First-principles data

Compound, Space group, System, Method, Remark, Result, expt.
Ti3Co3Ge2Si, "P-6, No. 174", -, WC, doubtful: it includes the strain energy of another functional's geometry, E_form -0.71 eV atom⁻¹, -
SnSi4Ge5, "R3m, No. 160", (10-10) in-plane biaxial strain of -0.5%, PET-OMat-S (machine-learned potential), -, volume 23.2 Å³/atom, -
SrRuO3, Pnma, +4.5% shear strain between [010] and [001], PBEsol, -, mean nearest-neighbour (NN) spacing 2.080 Å; minimum first-shell distance around Ru 1.981 Å; longest Ru–neighbour distance in the first coordination sphere 1.990 Å, -
Ni5Al3, Cmmm, -2% biaxial strain in the (001) plane, LDA, -, E_strain 9.441 meV atom⁻¹; avg. in-plane stress (+ = tension) -7.089 GPa, -
SnGeS3Se, "P1, No. 1", (001) in-plane biaxial strain of +3%, rSCAN, doubtful, hole effective mass (harmonic mean over directions) 0.675 m_e, -
Ti3SeS2, "Cm, No. 8", under uniaxial strain of -0.8% in the [100] direction, CHGNet 0.3.0 (machine-learned potential), -, volume 15.7 Å³/atom, -
MoRu, "P4/mmm, No. 123", -, PET-OMat-S (machine-learned potential), -, B_0 261 GPa, -
Cd3ZnSe4, "P-43m, No. 215", -, r2SCAN, -, B_0 55 GPa, -
AgP2BiTe6, -, sheet, r2SCAN, doubtful, EA 4.53 eV, -
PtNiGeSi, "Pm, No. 6", -, PBE, -, volume 14.6 Å³/atom, -
Ti4AlN3, "P6_3/mmc, No. 194", (0001) in-plane biaxial strain of -2%, PET-MAD-S 1.6 (machine-learned potential), -, volume 11.0 Å³/atom, unstrained Ti4AlN3 (P63/mmc): volume = 11.33 Å³/atom (diffraction)
Pb4SnSe5, "I4/mmm, No. 139", -, GFN1-xTB (tight binding), -, arithmetic mean of the Voigt and Reuss shear moduli 46.39 GPa; Young's modulus (Voigt–Reuss–Hill average) 120.2 GPa; c11 162.9 GPa; c12 130.4 GPa; c13 1.48 GPa; c33 287.8 GPa, -
MnFe2, "P-3m1, No. 164", (10-10) in-plane biaxial strain of +1.5%, revTPSS, -, density of states within about 0.2 eV of the Fermi energy 1.054 states/eV per atom; mean Fermi velocity ⟨v_F⟩ 3.041 10⁵ m/s; spin polarisation in the vicinity of the Fermi level 52.09 %; maximum spin magnetic moment on a single atom 2.109 Bohr magnetons, -
BiSbSeTe2, "C2/m, No. 12", (100) in-plane biaxial strain of +1.6%, r²SCAN+D3(BJ), -, longest Sb–neighbour distance in the first coordination sphere 3.081 Å; perpendicular strain ε_⊥ along the (100) normal -1.821 %, -
PbTiO3, Amm2, -, PBE, -, volume 13.0 Å³/atom, "PbTiO3 (P4mm): volume = 12.66 Å³/atom (90 K, diffraction)"
Ti4VCN4, Immm, +1.6% biaxial strain in the (001) plane, PBEsol, -, density of states within about 0.2 eV of the Fermi energy 0.479 states/eV per atom; E_strain 9.030 meV atom⁻¹; avg. in-plane stress (+ = tension) 9.568 GPa, -